Calculated properties

| Compound | Space group | System | Functional | Remark | Result | experiment |
|---|---|---|---|---|---|---|
| MoS2Se2W | P-6m2 | Fe-for-Mo substitution (Fe_Mo), 1 out of 4 | HSEsol | doubtful: the moment doesn't fit the electron count, so bands are partly filled on this k-mesh | calculated widest gap near the Fermi level 0.423 eV; calculated gap between filled and empty levels 0.000 eV; net spin moment of the cell 2.5 μB; largest spin moment on one atom 3.093 μB | MoS2Se2W (alloy, P63/mmc): optical gap 1.74 eV (nanostructure, UV-Vis absorbance) |
| defect chalcopyrite cadmium gallium telluride | I-4 | neutral vacancy on the Cd sublattice (V_Cd), 35-atom supercell | r2SCAN | - | calculated widest gap near the Fermi level 1.348 eV; calculated gap between filled and empty levels 0.000 eV | - |
| O4SeSn | Pnma | - | PBEsol | - | calculated widest gap near the Fermi level 2.665 eV; calculated gap between filled and empty levels 2.665 eV | - |
| InTe | - | sheet | PBEsol | - | calculated widest gap near the Fermi level 1.603 eV; calculated gap between filled and empty levels 1.603 eV | - |
| monoclinic zirconium dioxide | P2_1/c | Ti-for-Zr substitution (Ti_Zr), 1 out of 8 | LDA | - | calculated widest gap near the Fermi level 3.052 eV; calculated gap between filled and empty levels 3.052 eV | undoped ZrO2 (P21/c): band gap 5.5 eV |
| CuInS2 | P63/mmc | Ni substituting for Cu, 1 in 8 | HSE06 | doubtful | calculated widest gap near the Fermi level 1.544 eV | undoped CuInS2 (chalcopyrite, I-42d): band gap 1.53 eV (300 K) |
| W3MoS3Se5 | P3m1 | neutral Se vacancy (site 5 of 5), 36-atom cell | HSE06@PBE | doubtful | calculated widest gap near the Fermi level 0.652 eV | - |
| beta-NaFeO2-type magnesium silicon nitride | - | Ag-for-Mg substitution (Ag_Mg), 1 out of 8 | HSE06+D3(BJ) | - | calculated widest gap near the Fermi level 3.502 eV; calculated gap between filled and empty levels 0.500 eV; largest spin moment on one atom 0.296 μB | undoped MgSiN2 (wurtzite-type superstructure, orthorhombic, Pna21): band gap 5.6 eV (powder, X-ray absorption and emission spectroscopy) |
| S4SnZr | Imma | - | PBE+rVV10L | - | calculated widest gap near the Fermi level 0.372 eV; calculated gap between filled and empty levels 0.372 eV | - |
| Al4GaN5 | R3m | neutral Ga on the Al site (Ga_Al) (site 2 of 4), 40-atom supercell | r²SCANh | - | calculated widest gap near the Fermi level 4.164 eV; calculated gap between filled and empty levels 4.164 eV | - |
| STeZn2 | R3m | neutral Zn on the Te site (Zn_Te), 28-atom supercell | PBE0@PBE | - | calculated widest gap near the Fermi level 1.731 eV; calculated gap between filled and empty levels 1.731 eV | undoped ZnS0.5Te0.5 (alloy): band gap 2.36 eV |
| HCaOCl | P63mc | - | HSE06+D3(BJ) | - | calculated widest gap near the Fermi level 6.901 eV; calculated gap between filled and empty levels 6.901 eV | - |
| Cd2HgS2Te | P3m1 | - | HSE06 | - | calculated widest gap near the Fermi level 0.219 eV; calculated gap between filled and empty levels 0.219 eV | - |
| Pb4S3Se | Pm-3m | As-for-Se substitution (As_Se), 1 out of 4 | mBJ | - | calculated widest gap near the Fermi level 0.643 eV; calculated gap between filled and empty levels 0.000 eV | - |
| AlInO3 | P6_3/mmc | - | mBJ | - | calculated widest gap near the Fermi level 4.303 eV; calculated gap between filled and empty levels 4.303 eV | - |
| In4P2AsSb | P1 | Te substituting for Sb, 1 in 4 | r²SCAN+rVV10 | - | calculated widest gap near the Fermi level 0.263 eV; calculated gap between filled and empty levels 0.000 eV | - |
| SSe7W4 | - | Sb-for-W substitution (Sb_W) (next to 6 Se) in a sheet, 8.33% Sb doping | HSE06 | doubtful | calculated widest gap near the Fermi level 0.454 eV; net spin moment of the cell 1 μB; largest spin moment on one atom 0.111 μB | - |
| Hg2Te3Zn | C2 | - | PBE+D4 | - | calculated widest gap near the Fermi level 0.559 eV; calculated gap between filled and empty levels 0.559 eV | - |
| GaN6Sc2Y3 | P3m1 | neutral vacancy on the Y sublattice (V_Y) (site 3 of 3), 36-atom supercell | B3LYP | doubtful: the moment doesn't fit the electron count, so bands are partly filled on this k-mesh | calculated widest gap near the Fermi level 1.570 eV; calculated gap between filled and empty levels 0.000 eV; net spin moment of the cell 1.5 μB; largest spin moment on one atom 0.267 μB | - |
| ZnO | Immm | under -1% of biaxial strain in the (110) plane | PBE0@PBE | - | calculated widest gap near the Fermi level 3.177 eV; calculated gap between filled and empty levels 3.177 eV | unstrained ZnO (P63mc): band gap 3.34 eV |
| PtSSe | P3m1 | - | r²SCAN+rVV10 | - | calculated widest gap near the Fermi level 0.226 eV; calculated gap between filled and empty levels 0.226 eV | - |
| Al3InO6 | R-3 | neutral Al self-interstitial (Al_i), 30-atom supercell | PBEsol | - | calculated widest gap near the Fermi level 2.401 eV; calculated gap between filled and empty levels 0.000 eV | - |
| cubic rubidium sulphide | - | neutral vacancy on the S sublattice (V_S), 24-atom supercell | HSE06@PBE | - | calculated widest gap near the Fermi level 1.998 eV; calculated gap between filled and empty levels 0.806 eV | - |
| demicheleite-(Cl) (bismuth sulfide chloride) | - | As-for-S substitution (As_S), 1 out of 8 | PBE+D3 | doubtful: the moment doesn't fit the electron count, so bands are partly filled on this k-mesh | calculated widest gap near the Fermi level 1.256 eV; calculated gap between filled and empty levels 0.000 eV | undoped BiSCl (SbSI type, Pnma): band gap 1.89 eV |
| Ge5Si | P6_3mc | - | HSE06 | - | calculated widest gap near the Fermi level 0.482 eV; calculated gap between filled and empty levels 0.482 eV | - |
| dicesium trisulfide (Cs2S3) | Cmc2_1 | - | PBEsol0 | - | calculated widest gap near the Fermi level 3.129 eV; calculated gap between filled and empty levels 3.129 eV | - |
| Ge2STe | Pm | +0.8% biaxial strain in the (001) plane, indexed on the ordered cell | HSE06 | - | calculated widest gap near the Fermi level 0.624 eV; calculated gap between filled and empty levels 0.624 eV | - |
| willemite-II silicon nitride | - | neutral Si on the N site (Si_N), 28-atom supercell | HSE06@PBE | - | calculated widest gap near the Fermi level 2.063 eV; calculated gap between filled and empty levels 1.267 eV; net spin moment of the cell 1 μB; largest spin moment on one atom 0.234 μB | undoped Si3N4 (amorphous): band gap 5.0 eV (298 K) |
| ferroelectric LiNbO3 | R3c | Ta substituting for Nb, 1 in 8 | HSE06@PBE | - | calculated widest gap near the Fermi level 5.498 eV; calculated gap between filled and empty levels 5.498 eV | undoped LiNbO3 (R3c): optical gap 3.81 eV (optical absorption) |
| Ga4SeS3 | P3m1 | neutral S-on-Se antisite, 32-atom cell | HSE06@PBE | - | calculated widest gap near the Fermi level 2.133 eV; calculated gap between filled and empty levels 2.133 eV | - |
| BiS3Sb3Te3 | Cm | - | PBE+D3(BJ) | - | calculated widest gap near the Fermi level 0.301 eV; calculated gap between filled and empty levels 0.301 eV | - |
| Ga4SSeTe2 | P3m1 | Hg-for-Ga substitution (Hg_Ga) (site 3 of 4), 6.25% Hg doping | PBE+D4 | doubtful: the moment doesn't fit the electron count, so bands are partly filled on this k-mesh | calculated widest gap near the Fermi level 0.251 eV; calculated gap between filled and empty levels 0.000 eV | - |